Compound, Space group, Case, lab value, Theory, Result
rock-salt GaTe, Fm-3m, -2% uniaxial strain along [111], unstrained GaTe (C2/m): volume = 29.94 Å³/atom (diffraction), GGA-PBEsol, volume 24.3 Å³/atom
CsSiSe3, P-1, -, -, PET-OMat-S+D3(BJ) (machine-learned potential), lowest optical phonon at the zone centre (negative if imaginary) 42.13 cm⁻¹